First-principles data

PBE run on L10 AuCu in P4/mmm finished: density = 14.42 g/cm³, mean distance to the nearest neighbour = 2.717 Å, lattice constant a = 2.900 Å, lattice constant c = 3.566 Å, shortest distance from Au to another atom = 2.717 Å [expt.: a = 2.8, c = 3.67 Å (X-ray diffraction); AuCu (tetra-auricupride, P4/mmm): density = 15.03 g/cm³]